Computed values

rhombohedral CdPtSr2 (R3m, rhombohedral) was studied in r²SCAN, where its mass per unit volume equals 5.521 g/cm^3, its average nearest-neighbor distance equals 3.009 Å, its cell parameter a equals 4.670 Å, its lattice parameter c equals 23.06 Å and its average distance from the Cd site to its 3 nearest neighbors equals 2.696 Å.
triclinic C10H14N4NiO10 (P-1, triclinic) (at 6 GPa) was studied in HSEsol, where its max. atomic spin moment m_s equals 1.732 Bohr magnetons.
Within r²SCAN, SrBi2TiO6 (R3) is found to have a strong-absorption edge at α = 10 × 10⁴ cm⁻¹ of 3.281 eV, an optical reflectance for 589 nm light of 19.55 %, an index of refraction n for 589 nm light of 2.585, an optical constant k at λ = 589 nm of 0.000, an index of refraction n for 193 nm light of 2.094 and an optical constant k at λ = 193 nm of 1.752.
Tl3SeO3F3 (R3m) was studied in GGA-PBEsol, where its optical reflectance for 589 nm light equals 26.38 %, its index of refraction n for 193 nm light equals 2.187 and its optical constant k at λ = 193 nm equals 1.110.
tetragonal Rb2CsAsO4 (I-42m, tetragonal) was studied in GGA-PBEsol, where its mean atomic volume equals 21.6 A^3/atom.
tetragonal Rb2TeO2F4 (I4/m, tetragonal) (-2.25% uniaxial strain along [100], other dimensions held) was studied in GGA-PBEsol, where its optical reflectance for 589 nm light equals 5.723 %, its index of refraction n for 589 nm light equals 1.629, its optical constant k at λ = 589 nm equals 0.000, its index of refraction n for 193 nm light equals 1.499 and its optical constant k at λ = 193 nm equals 0.173.
Within HSE12, tetragonal FeCs2BrF6 (I4/mmm, tetragonal) (-1.2% uniaxial strain along [110]) is found to have a calculated band gap E_g of 3.64 eV.
Within r2SCAN+D3(BJ)-ATM, RbV2S2O (P4/mmm) (on the lattice of CsV2S2O) is found to have a near-Fermi-level density of states (DOS, window half-width ≈ 0.4 eV) of 0.298 states/eV per atom and a max. atomic spin moment m_s of 1.731 Bohr magnetons.
La2CuAu3Sn4 (P-4m2) (-0.8% biaxial strain in the (110) plane) was studied in MACE-MPA-0 (machine-learned potential), where its mean atomic volume equals 24.2 A^3/atom.
hexagonal BiCu2Ba2As (P-6m2, hexagonal) (at 1 GPa) was studied in r²SCAN, where its relative volume change equals -1.956 %.
rhombohedral BiCoO (R-3m, rhombohedral) was studied in SevenNet-0 (machine-learned potential), where its mean atomic volume equals 17.7 A^3/atom.
tetragonal lead tetroxide (Pb3O4) (P42/mbc, tetragonal) was studied in SevenNet-0 (machine-learned potential), where its mean atomic volume equals 19.8 A^3/atom. In experiments on it, the volume is 18.20 Å³/atom (293 K, diffraction).
triclinic Cd4Mg2Se5S (P1, triclinic) was studied in r²SCAN, where its mean atomic volume equals 27.3 A^3/atom.
tetragonal IrMo3V4 (P4/mmm, tetragonal) was studied in GGA-PBEsol, where its ΔE_f equals -0.20 eV per atom.
Hf3Pt4 (I4/mmm) was studied in r²SCAN, where its mass per unit volume equals 17.30 g/cm^3, its average nearest-neighbor distance equals 2.727 Å, its cell parameter a equals 3.501 Å, its lattice parameter c equals 20.62 Å and its average Hf-site bond length (first coordination sphere) equals 3.052 Å.
Ga2AlAs2P (P3m1) was studied in GAM, where its aggregate shear-wave velocity V_S equals 3.279 km/s and its Θ_D (elastic) equals 378.8 K.
cubic ReU3O12 (Im-3m, cubic) (+0.75% biaxial strain in the (110) plane) was studied in HSE06, where its magnetic moment per atom equals 0.06 Bohr magnetons per atom.
Within rev-vdW-DF2, monoclinic Se2S (P21, monoclinic) (remark: doubtful: it relaxed to a cell whose proportions differ from the given one's by over 8%) is found to have a harmonic average of the effective mass of holes over crystal directions of 1.082 mₑ.
Within LDA, rhombohedral GeSi8C (R3m, rhombohedral) (remark: doubtful) is found to have a near-Fermi-level density of states (DOS, window half-width ≈ 0.2 eV) of 0.073 states/eV per atom.
trigonal AgCu4Ir (P3m1, trigonal) was studied in HSE06, where its mean atomic volume equals 13.4 A^3/atom.
Within GGA-PBEsol, KLaZr2O6 (P4/mmm) is found to have an arithmetic mean of the Voigt and Reuss shear moduli of 86.29 GPa, a Hill-averaged Young's modulus of 220.8 GPa, an elastic stiffness c11 of 311.1 GPa, an elastic stiffness c12 of 69.18 GPa and an elastic stiffness c13 of 100.3 GPa.
Within HSE06+D3, C20H18 (C2) is found to have a minimum first-shell distance around C of 1.082 Å and a maximum distance from C to its first-shell neighbors of 1.506 Å.
Within GGA-PBEsol, orthorhombic TaSi3C4 (Amm2, orthorhombic) (at 6 GPa) is found to have a near-Fermi-level density of states (DOS, window half-width ≈ 0.2 eV) of 0.264 states/eV per atom.
NbW4S9Te (R3m) was studied in rev-vdW-DF2, where its ΔE_f equals -0.90 eV per atom.